First-principles data

TPSS predicts that Hg3Mg2S4Se (Imm2, #44) has a computed direct band gap of 0.742 eV.
DFT-LDA gives ClOTl (Pmmn, #59) a bulk modulus K of 38 GPa.
SevenNet-0 (machine-learned potential) gives Cu2PbSeTe2 (Cmc21) a G_VRH of 3.21 GPa, a Young's modulus (Voigt–Reuss–Hill average) of 9.39 GPa, a Poisson's ratio (Hill) of 0.461, a longitudinal wave velocity of the polycrystalline aggregate of 2.650 km/s, a polycrystalline transverse sound velocity of 0.710 km/s and a ΘD (elastic) of 78.48 K.
DFT (PBEsol) gives AgCuO4Sc2 (P-6m2, #187) an atomic volume of 13.1 A^3/atom.
r2SCAN meta-GGA gives Ni5Ag3 (Cmmm) a ΔEf of 0.32 eV atom⁻¹.
In experiments on Cs2O (R-3m), the volume is 33.10 Å³/atom (diffraction). SCAN predicts that anti-CdCl2-type Cs2O (R-3m) has an atomic volume of 33.9 A^3/atom.
MS-B86bl predicts that CoO6PPb2 (Fm-3m, #225) has a net magnetization of 0.40 μ_B/atom.
DFT (PBEsol) gives Al2As6BIn3 (P3m1, #156) an atomic volume of 24.0 A^3/atom.
PET-OMAD-S (machine-learned potential) gives CoSiZr (Pnma, #62) an atomic volume of 14.4 A^3/atom.
HSE06 hybrid DFT predicts that fluorite-type H2Np ((001) plane strained biaxially by +0.8%) (remark: not the ground state; doubtful: the cells may be in different spin or electronic states, so their differences needn't come from the stated change) has an energy relative to the unstrained structure of -4.885 meV/atom and an average in-plane stress (σxx + σyy)/2 (tensile > 0) of -0.673 GPa.
DFT (PBEsol) gives Co2Ru3 (I4/mmm, #139) (-1.2% axial strain in the [001] direction) an average transverse strain of 0.422 %.
DFT (PBEsol) gives Mg2SSeTe3Zn3 (C222_1, #20) a ΔEf of -0.65 eV atom⁻¹.
MN12-SX gives Al6Si5 (R-3c, #167) (-1% axial strain in the [0001] direction) a computed energy band gap of 1.13 eV.
r2SCAN meta-GGA gives C3IN (P21/m) (remark: doubtful) an orientationally averaged effective hole mass (harmonic average) of 1.857 m₀.
rSCAN predicts that Ga8HfMn3 (P3m1, #156) has a spectral reflectance at 589 nm of 66.33 %, a RI at 589 nm of 3.551, a 589 nm extinction coefficient of 4.634, a RI at 193 nm of 0.806 and a 193 nm extinction coefficient of 2.676.
DFT (PBEsol) gives BaEu4Y4 (I4/mmm, #139) a ΔEf of 0.10 eV atom⁻¹.
PET-OMat-S (machine-learned potential) gives Fe3MnPt (I4mm, #107) (remark: without LO-TO splitting) a maximum zone-center phonon frequency (no LO-TO splitting) of 270 cm^-1.
DFT (PBEsol) gives Ag3Co3CuPt (P-4m2, #115) a ΔEf of 0.29 eV atom⁻¹.
r2SCAN meta-GGA predicts that Cu2Ga4VZr (P4mm, #99) has a min. optical phonon freq. at Γ (imag. as negative) of 77.62 cm^-1.
HSE06 hybrid DFT predicts that Fe3Mn2NiPt2 (Pmm2, #25) (at 6 gigapascals) (remark: not the ground state; doubtful: it relaxed to a cell whose proportions differ from the given one's by over 8%) has an electronic DOS in a window of about ±0.2 eV centered on the Fermi energy of 0.230 states/eV per atom, a spin polarization ratio near the Fermi energy of -12.59 % and a maximum atom-resolved spin moment of 4.179 μB.
r2SCAN meta-GGA predicts that FeMn3Ni3 (R3m, #160) (+1.6% axial strain in the [0001] direction) has an atomic volume of 10.4 A^3/atom.
HSE06 hybrid DFT gives Cd2Ga3VZn (C2/m, #12) a computed energy band gap of 0.00 eV.
HSE06 hybrid DFT gives FeCu12In3 (P4/mmm) (+4.5% uniaxial strain along [100], other dimensions held) a computed energy band gap of 0.00 eV.
r2SCAN meta-GGA predicts that F6SrTi (R-3m, #166) has an elastic stiffness coefficient c13 of 35.52 GPa, an elastic stiffness coefficient c33 of 132.2 GPa, an elastic stiffness coefficient c44 of 21.66 GPa, a Poisson's ratio (Hill) of 0.343, a longitudinal wave velocity of the polycrystalline aggregate of 4.970 km/s and a polycrystalline transverse sound velocity of 2.428 km/s.